First-principles data

crystal & symmetry & case & method & remark & result & experiment \\
\hline
Ta3Pt4 & - & (110) film, about 7 Å thick & HSE06 hybrid DFT & - & calculated Eg 0.0 eV & - \\
RbKCl2 & Fm-3m & (110) surface, 8.1 Å film & HSE06 hybrid DFT & - & conduction band minimum below the vacuum level 1.0 eV & - \\
trigonal Ca2 Pd6 Sn1(0001) & P-3m1 & d_slab = 11.9 Å & DFT (PBEsol) & - & surface energy per unit area 1.1 J/m^2 & - \\
BaPt2Al2 & Cmme & Sn substituting for Al (4-fold site), 1 in 12 & DFT (PBEsol) & - & density of states N(E) averaged over approximately EF ± 0.4 eV 0.548 states/eV per atom & - \\
YNi4In & F-43m & - & DFT-LDA & - & density of states N(E) averaged over approximately EF ± 0.4 eV 0.797 states/eV per atom & - \\
orthorhombic O4 Sn1 Zn2(110) & Cmmm & d_slab = 9.6 Å & GW (G0W0 from r2SCAN) & - & calculated Eg 3.8 eV & - \\
Ti6ZnBi & P-6m2 & neutral Ti vacancy (site 2 of 2), 24-atom cell, from the pure elements & r2SCAN meta-GGA & - & formation enthalpy 1.4 eV & - \\
monoclinic Ca1 Cd2 Cs2 O4 & C2/m & As-on-O substitution (As_O) (6-fold site), substitution level 1/12 & r2SCAN+D3(BJ) & - & total spin magnetic moment of the cell 1 μB; highest spin moment of any atom 0.438 μB & - \\
rock salt InN & - & Co-on-In substitution (Co_In), substitution level 1/16 & B1WC & - & calculated widest gap in the density of states around EF 1.087 eV; calculated energy gap between occupied and unoccupied states 1.087 eV & undoped InN (P63mc): band gap = 0.7 eV (photoluminescence) \\
Nb6TeS & Pm-3 & - & DFT (PBEsol) & - & transverse sound velocity vt of the polycrystalline aggregate 3.089 km s⁻¹; θD from elastic constants 401.3 K & - \\
Cr2FeGaN & P4/mmm & neutral Ga-on-Cr antisite, 30-atom cell & r2SCAN meta-GGA & doubtful & total spin magnetic moment of the cell 36.82 μB; highest spin moment of any atom 2.461 μB & - \\
monoclinic La1 O7 Ti3 & P21/m & N-on-O substitution (N_O) (site 5 of 7), substitution level 1/28 & WC & doubtful: it includes the strain energy of another functional's geometry & substitution energy E_sub 2.4 eV & - \\
orthorhombic Pd5 Si1 & Cmcm & Sb-on-Si substitution (Sb_Si), substitution level 1/6 & r2SCAN+rVV10 & - & substitution energy E_sub 1.2 eV & - \\
cubic Al2 In6 O8 Pt1 & Fm-3m & - & DFT (PBEsol) & doubtful & εs 15 & - \\
orthorhombic Ag1 Ba2 Ir3 Sn4 & C222 & Pb-on-Sn substitution (Pb_Sn) (site 1 of 3), substitution level 1/12 & MACE-MPA-0 (machine-learned potential) & - & substitution energy E_sub 0.8 eV & - \\
Se2 Te1 & - & Cl-on-Se substitution (Cl_Se) in a sheet, substitution level 1/24 & HSE06 hybrid DFT & doubtful: it includes the strain energy of another functional's geometry & substitution energy E_sub -0.1 eV & - \\
tetragonal As2 Ge1 Mg1 & I-42d & Be-on-Mg substitution (Be_Mg), substitution level 1/10 & HSE06 hybrid DFT & - & calculated widest gap in the density of states around EF 1.534 eV; calculated energy gap between occupied and unoccupied states 1.534 eV & - \\
monoclinic ordered MoCoGe0.25Si0.75 & C2 & Al-on-Si substitution (Al_Si) (site 1 of 2), substitution level 1/9 & HSE06 hybrid DFT & - & density of states N(E) averaged over approximately EF ± 0.4 eV 0.387 states/eV per atom & - \\
orthorhombic Ba1 Co2 Ga5 & Immm & - & DFT (PBEsol) & without LO-TO splitting & highest optical phonon frequency at Γ 326 1/cm & - \\
ScGaO3 & R-3 & - & HSE06 hybrid DFT & - & calculated Eg 6.0 eV & - \\
tetragonal Ba1 In2 Te4(100) & P4/nbm & d_slab = 12.7 Å & r2SCAN+D3(BJ)-ATM & - & conduction band minimum below the vacuum level 4.1 eV & - \\
tetragonal Au1 Pd1 Zr4(110) & P4/mmm & d_slab = 7.0 Å & DFT (PBEsol) & - & surface energy per unit area 1.9 J/m^2 & - \\
rhombohedral Cd1 I2 & R-3m & - & r2SCAN+D3(BJ) & - & CBM effective mass 0.60 m0 & - \\
Hf2TiO6 & P42/mnm & - & GW (G0W0 from r2SCAN) & - & calculated Eg 4.5 eV & - \\
triclinic H8 Mn4 O19 P4 S1 & P1 & - & PBEsol+U & not the ground state & highest spin moment of any atom 3.950 μB & - \\
monoclinic Mg1 Rb2 Se4 Zn2(010) & C2/m & d_slab = 4.0 Å & r2SCAN meta-GGA & - & conduction band minimum below the vacuum level 2.3 eV & - \\
tetragonal As2 Cd1 Sn1 & P-4m2 & - & DFT (PBEsol) & - & calculated Eg 0.0 eV & As2 Cd1 Sn1 (chalcopyrite, I-42d): band gap = 0.23 eV (infrared absorption) \\
Ba1 Ge1 Ni1 & - & film with its surfaces parallel to the (001) planes, around 8 Å in thickness, indices relative to the ordered structure's axes, outermost Ge exchanged for Si & HSE06 hybrid DFT & - & vacuum work function 4.0 eV & - \\
kesterite Cu2ZnSnSe4 & - & - & HSE06 hybrid DFT & - & calculated widest gap in the density of states around EF 0.792 eV; calculated energy gap between occupied and unoccupied states 0.792 eV & band gap = 1.0 eV \\
triclinic ordered GaP0.5Sb0.5 & P1 & neutral H interstitial (H_i), 32-atom simulation cell, with respect to the elemental phases & DFT (PBEsol) & - & formation enthalpy 1.5 eV & - \\
tetragonal Lu1 Sn2 Zn1(100) & P4/nmm & d_slab = 8.5 Å & r2SCAN meta-GGA & - & vacuum work function 4.0 eV & - \\
trirutile-type MgBi2O6 & - & Fe-on-Bi substitution (Fe_Bi), substitution level 1/8 & r2SCAN+rVV10 & - & total spin magnetic moment of the cell 3 μB; highest spin moment of any atom 2.448 μB & - \\